Simulation summary

Calculations on rutile-type silicon(IV) oxide (under an applied pressure of 2.5 GPa) with GGA-PBE yield a volume of 7.9 Å³ per atom. Experiment gives SiO2 (P42/mnm) at ambient pressure a volume of 7.77 Å³/atom (diffraction). With DFT-LDA, we obtain for WSSe (R3m) a volume of 18.2 Å³ per atom. Calculations on HgZn2O3 (Cm) with GGA-PBE yield a volume of 14.1 Å³ per atom. Calculations on CuO (Fm-3m) (at 8 GPa) with r²SCAN yield a volume of 8.9 Å³ per atom. Experiment gives CuO (C2/c) at ambient pressure a volume of 10.13 Å³/atom (diffraction). With DFT-LDA, we obtain for Ge4TeSe3 (R3m) (under an applied pressure of 8 GPa) a volume of 20.2 Å³ per atom. Calculations on GeSn5N8 (Pm) with GGA-PBE yield a volume of 16.2 Å³ per atom. With rigid-ion Morse (force field), we obtain for orthorhombic calcium titanium trioxide (Pnma) (ε_[001] = +0.5%, uniaxial) a volume of 11.3 Å³ per atom. When unstrained CaTiO3 (Pnma) is measured, the volume is 11.18 Å³/atom (diffraction). With EAM (force field), we obtain for Al2Pb (P-3m1) a volume of 22.7 Å³ per atom. With GGA-PBEsol, we obtain for Ru3Ga4 (C2/m) (+1% biaxial strain in the (100) plane) a volume of 16.2 Å³ per atom. With CHGNet 0.3.0 (machine-learned potential), we obtain for aluminum orthoarsenate (AlAsO4) (I-4) a volume of 17.0 Å³ per atom. Experiment gives AlAsO4 (P3121) a volume of 13.63 Å³/atom (293 K, diffraction). With rev-vdW-DF2, we obtain for GeBiSb3S7 (P3m1) a volume of 23.9 Å³ per atom. Calculations on KLiHI (P4mm) with PBE+D3(BJ) yield a volume of 26.2 Å³ per atom. With GGA-PBEsol, we obtain for Co2GeSi (P21) a volume of 11.2 Å³ per atom. Calculations on Ti2CN (C2/m) with GFN1-xTB (tight binding) yield a volume of 9.5 Å³ per atom. Calculations on TaTi2PdSi4 (Pmmm) with GGA-PBEsol yield a volume of 14.4 Å³ per atom. With MACE-MPA-0 (machine-learned potential), we obtain for Li2TaNbO6 (R-3) (ε_[11-20] = -1%, uniaxial) a volume of 11.0 Å³ per atom.